Computed values

According to HSE06 hybrid DFT, ZnInGa3ON4 (space group R3m) has a calculated VBM–CBM gap of 1.70 eV.
According to r2SCAN meta-GGA, monoclinic KBa11Ru3OsH24O3F (space group Pm, monoclinic) has a ρ of 5.50 g/cm³, an energy relative to competing phases of 37 meV per atom and a cohesive energy of 3.64 eV atom⁻¹.
According to r2SCAN meta-GGA, Gd3BiMnTi3O14 (space group R-3m) has a ρ of 6.97 g/cm³, an energy relative to competing phases of 19 meV per atom and a cohesive energy of 6.35 eV atom⁻¹.
According to r2SCAN meta-GGA, NiGe4As2 (space group Pnma) has a volume of 19.6 A^3/atom.
According to r2SCAN meta-GGA, triclinic CrWO4 (chromium tungsten oxide) (space group P-1, triclinic) has a Λ50 at 300 K (phonon BTE, r2SCAN) of 125.1 nm and a four-phonon scattering fraction for heat-carrying modes at 300 K from the Boltzmann transport equation with r2SCAN of 1.9 %.
At the HSE06 hybrid DFT level, trigonal Ge2W2Mo3N4Te6S2 (space group P3, trigonal) shows a volume of 21.8 A^3/atom.
At the r²SCAN+U level, orthorhombic Na3Li2Cu3Ti4O12 (space group Cmcm, orthorhombic) shows a static relative permittivity of 20.8.
According to r2SCAN meta-GGA, tetragonal RbK3Ta4O12 (rubidium potassium tantalum oxide) (space group P4/mmm, tetragonal) has a ρ of 7.24 g/cm³.
At the r²SCAN+U level, orthorhombic Al2VO5 (aluminum vanadium oxide) (space group Cmcm, orthorhombic) shows a ΔEf of -3.01 eV atom⁻¹.
According to r²SCAN+rVV10, LuCuZn2Te4 (space group R3m) has a calculated minimum direct band gap of 1.48 eV.
According to G₀W₀@r²SCAN (with r²SCAN's spin-orbit coupling added), tetragonal Pt2SeS (space group P-4m2, tetragonal) has a calculated direct QP gap (G₀W₀+SOC) of 1.08 eV and a lowest direct bandgap relative to the fundamental bandgap (one-shot GW with spin-orbit interaction) of 0.00 eV.
According to r²SCAN+rVV10, PbZr4S7 (space group R-3m) has a shear modulus μ of 18 GPa and a Young's modulus of 49 GPa.
According to r2SCAN meta-GGA, monoclinic TiNbO3N (space group P21, monoclinic) has a volume of 10.3 A^3/atom.
According to r²SCAN's bands fitted to HSE06's (with spin-orbit coupling), AgAuGaAlTe4 (space group I-4) (temperature: 600, bands: hse06, carriers: holes, doping: 19) has a bandgap of the input band structure (HSE06 with SOC) of 0.91 eV.
At the r2SCAN meta-GGA level, orthorhombic BC2P (space group Pna21, orthorhombic) shows a ΔEf of -0.10 eV atom⁻¹.
According to r2SCAN meta-GGA, triclinic Ta10Ga5GeC2 (space group P1, triclinic) has a volume of 15.5 A^3/atom.
At the r2SCAN meta-GGA level, the (210) surface of Zn5Ga12O2N14 (space group Pm) shows a surface formation energy of 1.63 J m-2.
At the r2SCAN meta-GGA level, monoclinic KNaLiAs (potassium sodium lithium arsenide) (space group P21/m, monoclinic) shows a bulk elastic modulus of 13 GPa.
According to Boltzmann equation in PET-MAD, on a structure that the potential relaxed and DFT didn't, Sc2PdPtBiSb (space group I212121) (temperature: 300, grain: 50) has an average lattice thermal conductivity at 300 K for a grain size of 50 nm (BTE, machine-learning potential) of 2.77 W/m-K.
At the HSE06+D3 level, hexagonal PbI2 (lead iodide) (space group P63/mmc, hexagonal) shows a volume of 39.8 A^3/atom. When PbI2 (R-3m) is measured, the volume is 41.84 Å³/atom (diffraction).
According to r2SCAN meta-GGA, trigonal Sc2Zr6TiC9 (scandium zirconium titanium carbide) (space group P-31m, trigonal) has a ρ of 5.77 g/cm³, an energy relative to competing phases of 74 meV per atom, a cohesive energy of 7.25 eV atom⁻¹ and a Fermi-level density of states of 0.31 per eV per atom.
According to r²SCAN+U, monoclinic BaCu2O4 (barium copper oxide) (space group C2/m, monoclinic) has a ΔEf of -1.38 eV atom⁻¹.
According to r2SCAN meta-GGA, tetragonal CaAlN (calcium aluminum nitride) (space group P4/nmm, tetragonal) has an intermediate-to-maximum principal plasma frequency ratio of 1, an integrated solar absorptance A_sol of an optically flat surface of 48 %, a luminous transmittance in daylight (10 nm film) of 62 %, a −Re(ε)/Im(ε) at a wavelength of 800 nm of 1.11, a R at 800 nm of 66 % and a variation of reflectance R with polarisation at 800 nm of 56 points.
At the HSE06 hybrid DFT level, cubic Ca3Lu2Si3O12 (space group Ia-3d, cubic) shows a calculated VBM–CBM gap of 5.72 eV.
At the Meep, on r²SCAN+U with the gap of HSE06 level, rhombohedral AgVO3 (silver metavanadate) (space group R3c, rhombohedral) shows a wire-grid extinction ratio (ER) at λ = 248 nm of 15.4 dB and a WGP transmission T (λ = 248 nm) of 59 %.
At the HSE06 hybrid DFT level, CaAl2SiS6 (space group P1) shows a calculated VBM–CBM gap of 4.14 eV.
According to HSE06 hybrid DFT, Bi12WMo3Te2O36 (space group P1) has a calculated VBM–CBM gap of 2.94 eV.
According to r2SCAN meta-GGA, monoclinic FePdP6 (iron palladium phosphide) (space group C2/m, monoclinic) has a shear modulus μ of 108 GPa and a Young's modulus of 261 GPa.
At the DFT (PBEsol) level, TaNb2N4 (space group I4/mmm) (wavelength: 633, thickness: 10) shows a CIELAB b* of 13, a chroma C* of 15, an integrated solar absorptance A_sol of an optically flat surface of 35 %, a luminous transmittance in daylight (10 nm film) of 45 %, a width of the hyperbolic energy window of 0.43 eV and a variation of reflectance R with polarisation at 633 nm of 10 points.
According to r2SCAN meta-GGA, rhombohedral SnGeTe2 (space group R3m, rhombohedral) has a volume of 30.5 A^3/atom.
According to r2SCAN meta-GGA, α-yttrium dicarbide has a ΔEf of -0.36 eV atom⁻¹. In experiments on it, the formation enthalpy is -90.9 kJ/mol (give or take 0.059, at 298 K, by Knudsen effusion mass spectrometry).
At the HSEsol, of the electrons alone, at long wavelengths level, monoclinic LuMgHgAuS4 (space group P2/m, monoclinic) shows a birefringence Δn of 0.548 and a n of 2.327.